Computed values

Task: estimate the DFT-HSE06 result for Mg2Pb2SSe3 in P3m1.
Answer: calculated smallest direct gap 2.297 eV

Q: What does revTPSS give for SiC in P3m1 (+2% equibiaxial strain in (11-20))?
A: The calculated smallest direct gap is 2.570 eV.
In experiments on unstrained SiC (3C, F-43m), the smallest direct gap is 6.0 eV (298 K).

Task: estimate the rVV10 result for Ti2Br5Cl in Amm2 (remark: doubtful: the gap is so narrow that the bands may be crossed or inverted).
Answer: calculated smallest direct gap 0.069 eV

Task: estimate the DFT-r2SCAN result for Rb3NaAu2P2 in Pm.
Answer: calculated smallest direct gap 1.093 eV

Task: estimate the DFT (LDA) result for LaHBrI in P-3m1 (in the unit cell of YHBrI).
Answer: calculated smallest direct gap 2.667 eV

Task: estimate the r2SCANh result for Ag2HgSnSe2Te2 in C2.
Answer: calculated smallest direct gap 0.414 eV

Task: estimate the GW (G₀W₀@r2SCAN) result for La2Sn2O7 in Fd-3m (-3% uniaxial strain along [110]).
Answer: calculated smallest direct gap 4.724 eV
As measured, unstrained La2Sn2O7 (cubic, Fd-3m) has an optical gap of 3.93 eV (hydrothermal powder, 13 nm crystallites, from absorption edge, UV-vis diffuse reflectance).

Q: What does PBEsol+U give for HgCd7S6Se2 in P3m1?
A: The calculated smallest direct gap is 0.400 eV.

Q: What does HSE06+D3(BJ) give for C5H4N2O2 in P2_1/m (at p = 1 GPa)?
A: The calculated smallest direct gap is 4.356 eV.

Task: estimate the DFT-HSE06 result for Ruddlesden–Popper Ba3Hf2S7 in I4/mmm (shear strain of +3.6% between the [110] and [001] directions).
Answer: calculated smallest direct gap 1.716 eV, energy relative to the unstrained cell 2.855 meV/atom and shear stress 0.973 GPa

Task: estimate the DFT-HSE06 result for orthorhombic perovskite MgTiO3.
Answer: calculated smallest direct gap 4.045 eV, shear modulus (Hill average) 120.2 GPa, Young's modulus (Hill average) 301.9 GPa, Poisson's ratio (Hill average) 0.256, longitudinal speed of sound in a polycrystal 9.465 km/s and transverse speed of sound in a polycrystal 5.422 km/s
Measurements on MgTiO3 (R-3) find a band gap of 3.7 eV (298 K). Measurements on MgTiO3 (ilmenite structure, R-3) find a longitudinal speed of sound of 8.38 km/s (polycrystal) and a transverse speed of sound of 4.49 km/s (polycrystal).

Task: estimate the HSEsol result for KCuIn2Se4 in I-42m.
Answer: calculated smallest direct gap 0.683 eV

Q: What does DFT-HSE06 give for Al4AsP3S8Se8 in C2?
A: The calculated smallest direct gap is 2.502 eV and the hole mass (harmonic mean over directions) is 1.252 m_e.

Task: estimate the MN12-SX result for wolframite-type MgMoO4.
Answer: calculated smallest direct gap 4.231 eV
In the lab, MgMoO4 (C2/m) shows an optical gap of 4.97 eV (the energy at which the edge's Urbach tails converge, from 100 to 500 K, by optical absorption, on a single crystal).

Q: What does DFT-HSE06 give for Na2InBiBr6 in R3?
A: The calculated smallest direct gap is 2.685 eV.

Q: What does evGW0@r2SCAN give for CuAg3Hg2Si2S8 in P1 (at p = 1 GPa)?
A: The calculated smallest direct gap is 1.388 eV.

Task: estimate the evGW@r2SCAN result for GeH4 in P2_12_12_1.
Answer: calculated smallest direct gap 10.15 eV and median energy of the optical transitions 12.80 eV

Task: estimate the DFT-HSE06 result for Ba3Bi2As4 in C2/c.
Answer: calculated smallest direct gap 1.210 eV

Q: What does DFT (LDA) give for CaMgHg2Zn3S7 in Cm (at p = 1 GPa)?
A: The calculated smallest direct gap is 1.326 eV.

Task: estimate the HSEsol result for B7As3Sb4 in R3 ((0001) plane strained biaxially by -3.6%, remaining dimensions unchanged).
Answer: calculated smallest direct gap 2.279 eV

Task: estimate the HSE06+D3 result for La2SnBr2 in R-3m (-1% equibiaxial strain in (0001)).
Answer: calculated smallest direct gap 0.752 eV, energy relative to the unstrained cell 1.562 meV/atom and mean in-plane stress, positive in tension -0.680 GPa

Task: estimate the rVV10 result for CuNCO in Cm.
Answer: calculated smallest direct gap 2.310 eV

Q: What does N12-SX give for C14H4S12 in P-1 (+2.4% equibiaxial strain in (010))?
A: The calculated smallest direct gap is 2.198 eV.

Task: estimate the MS1 result for Na4MgSi2Se6 in C2 (uniaxial [100] strain of -1%).
Answer: calculated smallest direct gap 3.585 eV
In experiments on unstrained Na4MgSi2Se6 (C2), the band gap is 2.85 eV (UV-vis-NIR diffuse reflectance).

Q: What does DFT-HSE06 give for Sr3V2O8 in C2/m (on the lattice of Ca3V2O8)?
A: The calculated smallest direct gap is 5.528 eV.
Experiment gives unstrained Sr3V2O8 (R-3m) a band gap of 3.45 eV (powder, 295 K, UV-visible diffuse reflectance).

Task: estimate the DD-RSH-CAM result for NbNO2F6 in C2/m (at 1 GPa).
Answer: calculated smallest direct gap 10.10 eV

Task: estimate the evGW@r2SCAN result for Ag2HgSnSTe3 in Cm (-1.6% equibiaxial strain in (010)) (remark: doubtful).
Answer: calculated smallest direct gap 0.310 eV

Task: estimate the v2-sregTM result for BaTa2O6 in C2/m.
Answer: calculated smallest direct gap 4.296 eV
As measured, BaTa2O6 (tetragonal, P4/mbm) has a band gap of 3.8 eV.

Q: What does DFT-HSE06 give for Zr2N2Te in Immm ((001) plane strained biaxially by +3%, remaining dimensions unchanged)?
A: The calculated smallest direct gap is 1.111 eV, the median energy of the optical transitions is 5.028 eV, the energy relative to the unstrained cell is 31.78 meV/atom and the mean in-plane stress, positive in tension is 8.446 GPa.

Q: What does DFT (LDA) give for monoclinic benzene (C6H6) in P2_1/c (at p = 0.5 GPa)?
A: The calculated smallest direct gap is 4.069 eV.

Q: What does DFT-r2SCAN give for BaRhO6Br in P312 (remark: doubtful: two programs disagree under PBEsol)?
A: The calculated smallest direct gap is 1.021 eV.

Task: estimate the DFT-HSE06 result for Ag3NbS3Se in R3m.
Answer: calculated smallest direct gap 2.907 eV